Q: What does MACE-MPA-0+D3(BJ) (machine-learned potential) give for HfPtS4 [P2/m] (-4.5% uniaxial strain along [001])?
A: The softest optical mode frequency at q = 0 (negative if unstable) is 43.66 cm⁻¹.

Task: estimate the MS2 result for a 2D slab of PtSSe (remark: doubtful).
Answer: E_vac − E_VBM 6.6 eV

Task: estimate the GGA-PBEsol result for Cs2BiSbTe4 [C2/m].
Answer: Cs-site bond length averaged over the 6 nearest neighbours 3.754 Å

Q: What does GGA-PBE give for L12 Ni3Pd [Pm-3m]?
A: The E_f is 0.0 eV atom⁻¹.

Task: estimate the DFT-LDA result for MgGeO3 [I4/mcm] (at 5 GPa).
Answer: average electron effective mass 0.32 mₑ

Task: estimate the GGA-PBE result for CoFeMo [Cmcm].
Answer: E_f 0.0 eV atom⁻¹

Q: What does GGA-PBEsol give for PdCs2Cl6 [Fm-3m]?
A: The cell volume per atom is 29 Å3/atom.

Task: estimate the DFT-LDA result for TlSe-type TlInS2 [I4/mcm].
Answer: softest optical mode frequency at q = 0 (negative if unstable) 21.58 cm⁻¹

Task: estimate the r²SCAN result for a 2D slab of Bi2Te3.
Answer: calculated minimum direct band gap 1.423 eV

Q: What does GLLB-SC give for Cd2MgSSe2 [Imm2]?
A: The average electron effective mass is 0.18 mₑ.

Q: What does GGA-PBEsol give for WIn6O12 [R-3] (+3% biaxial strain in the (0001) plane)?
A: The a is 9.797 Å, the unit cell dimension c is 8.721 Å, the mass density is 7.317 g/cc, the mean NN distance is 2.052 Å, the minimum first-shell coordination distance d_min of W is 1.936 Å and the maximum first-shell W–neighbour separation r_max is 1.936 Å.
When unstrained WIn6O12 (R-3) is measured, a = 9.472, c = 8.939 Å (diffraction).

Q: What does AM05 give for Ni3Co5Si2Ge2 [Pmm2] (remark: doubtful: it includes the strain energy of another functional's geometry)?
A: The E_f is -0.4 eV atom⁻¹.